## rock salt hafnium carbide [No. 225], (001) surface plane, t_film = 11.6 Å
DFT-LDA results
remark: doubtful: it includes the strain energy of another functional's geometry
surface energy σ: 2.15 J m⁻²
expt.: HfC (phase not stated): mean surface energy 2.13 J/m² (1723 K, multiphase equilibrium)

## body-centered cubic potassium, (110) surface plane, t_film = 14.9 Å
WC results
remark: doubtful: it includes the strain energy of another functional's geometry
surface energy σ: 0.12 J m⁻²
expt.: K (Im-3m): mean surface energy 0.12 J/m²

## hexagonal BN (boron nitride) [No. 187], ultrathin sheet, N = 2 layers
r2SCAN+rVV10 results
mean nearest-neighbor separation: 1.444 Å
thickness excluding van der Waals radii: 3.294 Å
average spacing between neighboring layers: 3.292 Å

## tetragonal AsCuSiZr [No. 129], (100) surface plane, t_film = 5.5 Å
PET-OMAD-S (machine-learned potential) results
surface energy σ: 1.78 J m⁻²

## hexagonal CdLiSn [No. 194], (11-20) surface plane, t_film = 7.2 Å
DFT (PBEsol) results
calculated energy band gap: 0.00 eV

## cubic CoTi [No. 221]
DFT (PBEsol) results
⟨v_F⟩: 3.224 10⁵ m/s
largest on-site spin moment: 0.750 μB

## PdIn [P4/mmm], Hg substituting for In, under +1% of biaxial strain in the (001) plane, 12.5% Hg
DFT (PBEsol) results
mean density of states in a window of roughly ±0.4 eV centred on E_F: 0.383 states/eV per atom

## rhombohedral ordered Mg0.8Zn0.2O [No. 166], Al on the Zn site, 1/4 substitution
DFT (PBE) results
calculated maximum bandgap in the neighbourhood of the Fermi energy: 3.205 eV
calculated energy separation between the highest filled and lowest empty states: 0.000 eV

## CuO [P42/mmc], (101) surface, 7.7 Å film
DFT (PBE) results
mean nearest-neighbor separation: 1.880 Å
distance between the top and bottom atomic planes of the slab: 6.203 Å
minimum distance between any two atoms: 1.843 Å

## monoclinic ordered MgSe0.25Te0.75 [No. 8], (010) surface plane, t_film = 6.8 Å
DFT (PBE) results
mean nearest-neighbor separation: 2.664 Å
distance between the top and bottom atomic planes of the slab: 4.965 Å
minimum distance between any two atoms: 2.515 Å

## ZrSnHf4O12 [I222]
DFT (PBEsol) results
remark: doubtful
hole eff. mass (directional harmonic avg.): 2.286 m_0

## hexagonal MoN2Ti [No. 194], neutral Mo vacancy, 32-atom supercell, referenced to the pure elements
MACE-MPA-0 (machine-learned potential) results
formation energy: 1.66 eV

## hexagonal TaSe2 (tantalum diselenide) [No. 194], ultrathin sheet, N = 5 layers
WC results
remark: doubtful: it includes the strain energy of another functional's geometry
cleaving energy: 0.05 J m⁻²

## MnNiAl2 [P4/mmm], (110) surface, 5.9 Å film
r2SCAN meta-GGA results
mean density of states in a window of roughly ±0.2 eV centred on E_F: 0.432 states/eV per atom
spin polarisation near the Fermi level: -42.70 %
largest on-site spin moment: 3.887 μB

## monoclinic MoS2Se2Sn [No. 6]
MACE-MPA-0 (machine-learned potential) results
remark: doubtful: it includes the strain energy of another functional's geometry
formation energy per atom: -0.38 eV per atom

## YHg [Pm-3m], (110) surface, 15.6 Å film
LDA (VWN) results
remark: doubtful
mean density of states in a window of roughly ±0.2 eV centred on E_F: 1.160 states/eV per atom

## face-centered cubic aluminum, (311) surface plane, t_film = 8.5 Å
WC results
remark: doubtful: it includes the strain energy of another functional's geometry
surface energy σ: 1.12 J m⁻²
expt.: Al (Fm-3m): mean surface energy 0.98 J/m² (crystal-vapor)

## monoclinic ordered SnPbPBr0.5Cl0.5 [No. 10]
DFT (PBEsol) results
average distance from Br to its 6 nearest neighbors: 3.191 Å
average distance from Cl to its 6 nearest neighbors: 3.156 Å

## B2 potassium chloride [No. 221], (110) surface plane, t_film = 10.8 Å
PBE+D4 results
calculated energy band gap: 4.21 eV
expt.: bulk KCl (Fm-3m): band gap 8.5 eV

## orthorhombic ordered Zr0.5Ti0.5Si [No. 31]
DFT (PBE) results
mean density of states in a window of roughly ±0.2 eV centred on E_F: 0.299 states/eV per atom
polycrystalline shear modulus in the Voigt-Reuss-Hill approximation: 94.92 GPa
Young's modulus (Voigt–Reuss–Hill average): 233.3 GPa

## trigonal AlGa2P2Sb [No. 156]
DFT (PBE) results
unit-cell edge length a: 4.058 Å
unit cell dimension c: 9.961 Å
theoretical density: 4.093 g cm⁻³
mean nearest-neighbor separation: 2.428 Å
minimum distance between any two atoms: 2.383 Å

## fergusonite YNbO4 [C2/c], (010) surface, 16.6 Å film
PBE0@PBE results
calculated energy band gap: 6.11 eV
expt.: bulk YNbO4 (C2/c): band gap 4.1 eV (powder, absorption edge and luminescence excitation)

## Sc3In2N5 [R-3m]
DFT-LDA results
elastic constant C33: 392.8 GPa
elastic constant C44: 101.2 GPa
ν (Hill average): 0.255
polycrystalline longitudinal sound velocity: 7.770 km s⁻¹
transverse wave speed c_T in a polycrystalline solid: 4.457 km s⁻¹
Debye temperature Θ_D from the average sound velocity: 655.0 K

## In2Ga2AlAs5 [Cm]
DFT-LDA results
hole eff. mass (directional harmonic avg.): 0.060 m_0